DFT results

* Co2FeSi (Fm-3m): PBE+D2 density of electronic states g(E) within roughly 0.2 eV on either side of the Fermi level 0.831 states/eV per atom, average vF 2.780 10⁵ m/s, spin polarization near the Fermi level -57.49 %, maximum site-projected spin moment 2.723 Bohr magnetons [observed: ordered moment 2.6 μB (L2_1 full Heusler, for Fe, 300 K, XMCD at L2)]
* Zr5Nb3 (Pm), on the lattice of Ti5Nb3: r2SCAN computed band gap 0.00 eV
* Pb2OF2 (C2/m): r2SCAN (remark: doubtful: it includes the strain energy of another functional's geometry) heat of formation -2.02 eV atom⁻¹
* ordered TlGaSe1.5Te0.5 (P3m1): LDA (remark: doubtful: it includes the strain energy of another functional's geometry) heat of formation -0.26 eV atom⁻¹
* Ba2FeTaO6 (Fm-3m): PBE+U unit cell dimension a 8.174 Å
* TaHfSi2 (P21/m): PBEsol calculated density 10.94 g/cm³, average nearest-neighbor distance ⟨dNN⟩ 2.526 Å, unit cell dimension a 5.086 Å, b 3.763 Å, lattice constant c 6.595 Å, conventional unit-cell parameter β 91.06 degrees
* Au3NiSn4 (P-3m1): PBEsol heat of formation -0.24 eV atom⁻¹
* SnSi4Ge5 (Cm), +3.6% biaxial strain in the (010) plane: PET-OMat-S (machine-learned potential) volume 24.6 Å³/atom
* cubic Si3N4: PBEsol VRH Poisson's ratio 0.176, calculated Vickers hardness (empirical relation) 38.46 GPa, longitudinal wave speed cL in a polycrystal 12.72 km s⁻¹, transverse elastic wave velocity in the polycrystal 7.971 km s⁻¹, θD from elastic constants 1291 K [observed: Poisson's ratio 0.28 (γ, 298 K), Vickers hardness 35 GPa (γ, spinel), longitudinal speed of sound 12.55 km/s (cubic spinel (gamma), ceramic, Brillouin scattering), transverse speed of sound 7.84 km/s (cubic spinel (gamma), ceramic, Brillouin scattering); Si3N4 (phase not stated): Debye temperature 1150 K]
* HfNbC2 (P4/mmm): PBE single-crystal elastic constant C13 107.5 GPa, single-crystal elastic constant C33 605.6 GPa, single-crystal elastic constant C44 178.4 GPa, VRH Poisson's ratio 0.200, longitudinal wave speed cL in a polycrystal 7.195 km s⁻¹, transverse elastic wave velocity in the polycrystal 4.408 km s⁻¹
* Cu2Te (Imm2): LDA volume 19.7 Å³/atom
* beta-tridymite SiO2, +2.4% uniaxial strain along [11-20], other dimensions held: LAK electron effective mass m* 0.60 m_e [observed: SiO2 (amorphous): electron mass 0.5 m_e (film, tunnelling effective mass, thermally grown thin oxide, Fowler-Nordheim tunnelling)]